Simulation summary

| Formula | Symmetry | System | Method | Remark | Result | lab value |
|---|---|---|---|---|---|---|
| rhombohedral C2TaV | R-3m | - | optB88-vdW | - | E_form -0.59 eV per atom | - |
| Hf2ZrS6 | - | sheet | DFT (PBEsol) | - | calculated energy gap 1.06 eV | - |
| rhombohedral AlGaO3 | R3m | - | r2SCAN+D3(BJ) | - | cell volume per atom 10.4 Å3/atom | - |
| cubic B4N3Sb | P-43m | - | PET-OMat-S (machine-learned potential) | - | cell volume per atom 8.8 Å3/atom | - |
| orthorhombic ordered Hf0.5Ti0.5C | Pmmn | - | PET-MAD-S 1.6 (machine-learned potential) | - | E_form -1.06 eV per atom | - |
| tetragonal tungsten digermanide | I4/mmm | +1.5% uniaxial strain along [001] | MACE-MPA-0 (machine-learned potential) | - | cell volume per atom 15.6 Å3/atom | - |
| arsenopyrite (iron arsenic sulfide) | - | -3% biaxial strain in the (100) plane | DFT-LDA | - | lattice parameter along the a axis 5.666 Å; b-axis lattice constant 5.393 Å; length of lattice vector c 5.484 Å; crystal density 6.936 g/cc; average nearest-neighbour interatomic distance 2.164 Å; shortest As–neighbor distance in the first coordination shell 2.278 Å | FeAsS (P21/c): a = 5.761, b = 5.684, c = 5.767 Å (single crystal, 298 K, single-crystal X-ray diffraction, on the paper's own axes); unstrained FeAsS (arsenopyrite, P21/c): density = 6.1 g/cm³ (298 K) |
| 1T-tin disulfide | - | - | DFT (PBE) | - | calculated energy gap 1.18 eV | band gap = 2.28 eV (single crystal, 300 K, indirect, XPS and IPES) |
| cubic ClISr | F-43m | - | DFT (PBEsol) | - | me* 0.62 m_e | - |
| cubic Cr3Ge | Pm-3m | - | PET-OMat-S (machine-learned potential) | - | cell volume per atom 12.4 Å3/atom | - |
| monoclinic C3Si5 | Pm | at 3 GPa | vdW-DF2 | - | calculated energy gap 0.00 eV | - |
| trigonal ordered AlAs0.5Sb0.5 | P3m1 | +1% biaxial strain in the (0001) plane | DFT (PBEsol) | without LO-TO splitting | ω_max(Γ) 350 cm⁻¹ | - |
| B1 lithium chloride | - | +2.4% biaxial strain in the (110) plane | DFT (PBEsol) | - | cell volume per atom 16.8 Å3/atom | unstrained LiCl (Fm-3m): volume = 17.00 Å³/atom (diffraction) |
| orthorhombic ordered W0.75Mo0.25Se2 | Imm2 | -2.25% biaxial strain in the (010) plane, other dimensions held | GFN1-xTB (tight binding) | - | calculated energy gap 1.20 eV | - |
| monoclinic ordered Hf0.5Ti0.5O2 | P2_1 | -0.75% biaxial strain in the (001) plane | PET-OMat-S+D3(BJ) (machine-learned potential) | - | ΔE vs. the undeformed cell 1.586 meV atom⁻¹; mean in-plane stress (negative in compression) -3.192 GPa | - |
| rhombohedral ordered In0.6Ga0.4Sb0.4As0.6 | R3m | - | SevenNet-0 (machine-learned potential) | - | E_form -0.19 eV per atom | - |
| rhombohedral CHfNV | R3m | - | PET-MAD-S 1.6 (machine-learned potential) | - | Hill shear modulus 161.6 GPa; polycrystalline Young's modulus (Hill) 399.8 GPa; C11 465.1 GPa; C12 159.8 GPa; C13 148.9 GPa; C33 435.8 GPa | - |
| orthorhombic Al2CaHfO6 | Imm2 | +2.4% uniaxial strain along [100], other dimensions held | DFT (PBEsol) | - | calculated energy gap 4.06 eV | - |
| ordered Sn0.5Si0.5S0.5Se1.5 | - | atomically thin sheet, on the lattice of SnGeSSe3 | PW91 | - | calculated Eg (direct) 0.503 eV | - |
| GaInP2 | P3m1 | - | PBE+D3(BJ) | - | cell volume per atom 23.1 Å3/atom | - |
| orthorhombic ordered W0.25Mo0.75S2 | Imm2 | +0.5% biaxial strain in the (010) plane | PBE+D3(BJ) | - | cell volume per atom 17.4 Å3/atom | - |
| tetragonal GeHfO8V2 | P-4m2 | on the lattice of HfZr2GeO8 | DFT (PBEsol) | - | net spin moment 0.16 μ_B/atom | - |
| tetragonal tungsten trisulfide | P-42_1m | - | PBE+D3(BJ) | - | ΔE relative to P4/nmm -115.3 meV atom⁻¹ | - |
| orthorhombic NbO8V3 | Cmmm | - | DFT (PBEsol) | - | cell volume per atom 10.2 Å3/atom | - |
| monoclinic Si8TaTiZr2 | P2 | - | MACE-MPA-0 (machine-learned potential) | - | bulk modulus 163 GPa | - |
| monoclinic AgNaO6Rb2Ti2 | C2 | +2.25% shear strain between [001] and [010] | r2SCAN meta-GGA | doubtful: the differences between the cells may be largely numerical noise or rounding | me* 1.04 m_e | - |
| cubic silver sulphide | Pn-3m | - | MACE-MPA-0 (machine-learned potential) | - | cell volume per atom 27.2 Å3/atom | Ag2S (P21/c): volume = 18.93 Å³/atom (diffraction) |
| tolbachite (CuCl2) | C2/m | - | PBE+D3(BJ) | - | minimum nearest-neighbour distance for Cu 2.284 Å | - |
| trigonal tellurium | - | -1.5% biaxial strain in the (0001) plane | PBE+D3(BJ) | - | lowest zone-centre optic mode frequency (negative when imaginary) 79.43 cm⁻¹ | - |
| triclinic Cs6FeGe2O8 | P-1 | - | PBE+U | - | net spin moment 0.23 μ_B/atom | - |
| orthorhombic LaNiZn2 | Cmmm | +3.6% uniaxial strain along [010] | DFT (PBEsol) | - | density of electronic states g(E) within roughly 0.2 eV on either side of the Fermi level 0.613 states/eV per atom; uniaxial stress (+ tensile, − compressive) 2.461 GPa | - |
| SnPt2Se6 | P-3m1 | +3% uniaxial strain along [0001], other dimensions held | r2SCAN meta-GGA | - | density of electronic states g(E) within roughly 0.2 eV on either side of the Fermi level 0.119 states/eV per atom | - |